Calculations on orthorhombic germanium(II) selenide (-1.5% biaxial strain parallel to (001)) with rVV10 yield a calculated smallest valence-to-conduction band gap at the same k-point of 1.052 eV. When unstrained GeSe (Pnma) is measured, the smallest direct gap is 1.15 eV (single crystal, room-temperature absorption).
With PBEsol, we obtain for Cd2HgMgTe4 in Pmm2 a calculated smallest valence-to-conduction band gap at the same k-point of 0.603 eV.
Calculations on indium pyrosilicate in C2/m (-1% uniaxial strain parallel to [001]) with DD-PBE0 yield a calculated smallest valence-to-conduction band gap at the same k-point of 6.190 eV.
With PBEsol, we obtain for InGa3P2Sb2 in P-4m2 (-1% biaxial strain parallel to (001)) (remark: doubtful: the gap is so narrow that the bands may be crossed or inverted) a calculated smallest valence-to-conduction band gap at the same k-point of 0.030 eV.
With evGW0@r²SCAN, we obtain for ScGaN2 in R-3m (+2.4% uniaxial strain along [11-20]) a calculated smallest valence-to-conduction band gap at the same k-point of 4.119 eV.
Calculations on YZnPO in P4/nmm with PBEsol yield a calculated smallest valence-to-conduction band gap at the same k-point of 1.208 eV.
Calculations on LuSbO4 in I41/a with HSE12s yield a calculated smallest valence-to-conduction band gap at the same k-point of 4.601 eV.
Calculations on SnZnSe2 in P63mc with rVV10 yield a calculated smallest valence-to-conduction band gap at the same k-point of 0.738 eV.
Calculations on ScIn2N3 in P-3m1 (-1.5% biaxial strain parallel to (0001)) with SOGGA yield a calculated smallest valence-to-conduction band gap at the same k-point of 1.239 eV.
With HSE06+D3(BJ), we obtain for AlAsSiS in P3m1 a calculated smallest valence-to-conduction band gap at the same k-point of 2.747 eV.
Calculations on zircon-type hafnium(IV) silicate with r²SCAN0 yield a calculated smallest valence-to-conduction band gap at the same k-point of 8.895 eV.
With DD-r²SCANH, we obtain for NaGeCl3 in R3c a calculated smallest valence-to-conduction band gap at the same k-point of 6.506 eV.
With PBEsol+SOC, we obtain for SrThI6 in R-3 a calculated smallest valence-to-conduction band gap at the same k-point of 2.722 eV.
Calculations on ZnMg3S3Se in R3m (+1% biaxial strain parallel to (11-20)) with HSE06 yield a calculated smallest valence-to-conduction band gap at the same k-point of 3.198 eV.
Calculations on InGaS3 in Cmc21 (+0.75% biaxial strain parallel to (010)) with HSE06+D3 yield a calculated smallest valence-to-conduction band gap at the same k-point of 2.921 eV, a ΔE vs. the undeformed cell of 1.015 meV/atom and an average in-plane stress (σxx + σyy)/2 (tensile > 0) of 1.022 GPa. When unstrained InGaS3 (P61) is measured, the band gap is 2.73 eV (imaging spectroscopic ellipsometry).
With QSGW, we obtain for post-perovskite calcium metastannate (-2% uniaxial strain parallel to [100]) a calculated smallest valence-to-conduction band gap at the same k-point of 5.906 eV.